## Na2IrO3 (C2/m)
SCAN results
remark: the same as without the splitting, since it is a metal in SCAN
highest phonon at Γ with LO-TO splitting: 587 cm⁻¹

## L21 Ru2TiGe
BEEF-vdW results
volume: 14.1 Å³/atom

## MgFe2O4 (magnesium ferrite) (Imma)
BEEF-vdW results
remark: in the model cell's axes, which needn't be the real crystal's
elastic constant C11: 251 GPa
elastic constant C12: 87.2 GPa
elastic constant C13: 110 GPa
elastic constant C33: 233 GPa
elastic constant C44: 87.3 GPa
elastic constant C66: 54.6 GPa

## rutile ferrous fluoride
optB86b-vdW results
remark: in its own antiferromagnetic order
net magnetic moment: 0.00 μB/atom
expt.: FeF2 (amorphous): saturation moment per atom 1.3 μB (film, approximate; saturated at high field, below 21 K, magnetization)

## RbBi2 (Fd-3m)
revPBE+D3 results
lattice constant a: 9.517 Å
expt.: a = 9.601 Å (C15 Cu2Mg type)

## Pb5Ge3O11 (lead germanate) (P3)
HSEsol results
volume: 16.9 Å³/atom
expt.: volume 16.95 Å³/atom (298 K, diffraction)

## δ-CsPbI3 (Pnma), on the r2SCAN+rVV10 structure
G₀W₀@r2SCAN results
calculated band gap: 3.99 eV

## SrBi2Nb2O9 (strontium bismuth niobate) (Cmc21)
r2SCAN+D3 results
remark: the highest of several in any direction
LO phonon at Γ: 895 cm⁻¹

## ZrIr (Pm-3m)
B3LYP results
volume: 18.4 Å³/atom
expt.: volume 18.26 Å³/atom (diffraction)

## β-Ti3Au
r2SCAN+D3 results
formation energy: -0.40 eV/atom

## Tl6SeI4 (thallium selenoiodide) (P4/mnc), on the r2SCAN+rVV10 structure
G₀W₀@r2SCAN results
calculated least direct gap: 2.48 eV
expt.: optical gap 1.86 eV (at an unstated temperature)

## Ba2NiWO6 (Fm-3m)
MS2 results
volume: 13.0 Å³/atom
expt.: volume 13.12 Å³/atom (diffraction)

## TlInP2Se6 (P-1)
rVV10 results
formation energy: -0.24 eV/atom

## sillenite bismuth silicon oxide
r2SCAN results
volume: 15.8 Å³/atom
expt.: volume 15.63 Å³/atom (diffraction)

## CaZn2 (Imma)
AM05 results
bulk modulus: 50 GPa

## NiAs-type PtSn
vdW-DF-cx results
lattice constant a: 4.128 Å
lattice constant c: 5.458 Å
expt.: a = 4.11 Å (NiAs type)

## YAg2 (I4/mmm)
BEEF-vdW results
volume: 22.3 Å³/atom

## YAg (Pm-3m)
PBEsol results
lattice constant a: 3.583 Å
expt.: a = 3.62 Å (CsCl type, 298 K)

## C15 NdIr2
r2SCAN results
formation energy: -0.78 eV/atom
expt.: formation enthalpy -202.8 kJ/mol, or -0.7006 eV/atom (powder, direct synthesis calorimetry)

## Ti2InC MAX phase
B3LYP results
remark: without LO-TO splitting
highest zone-center phonon frequency: 615 cm-1

## alpha-cobalt(II) orthosilicate
r2SCAN+rVV10 results
lattice constant a: 10.184 Å
lattice constant b: 5.952 Å
lattice constant c: 4.776 Å
expt.: a = 10.286, b = 5.987, c = 4.779 Å (2 K, diffraction, on the paper's own axes)

## rutile zinc difluoride (P42/mnm)
vdW-DF-cx results
elastic constant C33: 190 GPa
elastic constant C44: 34.4 GPa
elastic constant C66: 80.0 GPa
expt.: C33 192.2 GPa, C44 39.5 GPa, C66 80.7 GPa

## cesium silver bismuth chloride double perovskite
SCAN results
elastic constant C33: 50.2 GPa
elastic constant C44: 9.5 GPa
elastic constant C66: 9.5 GPa
expt.: C44 8.6 GPa (give or take 1, at 293 K, by Brillouin light scattering, on a single crystal)

## LiCaAlF6 (lithium calcium aluminum fluoride) (P-31c)
r2SCAN+D3 results
volume: 11.4 Å³/atom
expt.: volume 11.57 Å³/atom (diffraction)

## trippkeite (copper(II) metaarsenite)
r2SCAN0, Reuss's bound, as under hydrostatic pressure results
bulk modulus: 33 GPa

## famatinite-type Cu3SbSe4
r2SCANh results
formation energy: -0.27 eV/atom
expt.: formation enthalpy -0.2314 eV/atom (298 K, EMF)

## chalcopyrite lithium gallium telluride (I-42d)
PBE0 results
formation energy: -0.77 eV/atom

## AgAsSe2 (R-3m)
r2SCAN+rVV10 results
lattice constant a: 3.877 Å
lattice constant c: 19.455 Å
expt.: a = 3.915, c = 20.376 Å (diffraction)

## orthorhombic holmium orthoferrite
PBE0 results
remark: of the electrons alone, at long wavelengths
refractive index: 2.22
birefringence: 0.0522
expt.: size of the birefringence 0.042 (orthorhombic perovskite, at 633 nm)

## Rb3Nb2AsSe11 (Cc)
revTPSS results
calculated band gap: 1.30 eV

## Na2Ti2As2O (I4/mmm)
vdW-DF-cx results
longitudinal speed of sound: 5.21 km/s
transverse speed of sound: 2.85 km/s
Debye temperature: 358 K

## Ce3Ga3Ge2O10S3 (P-62c)
PBE0 results
calculated band gap: 3.88 eV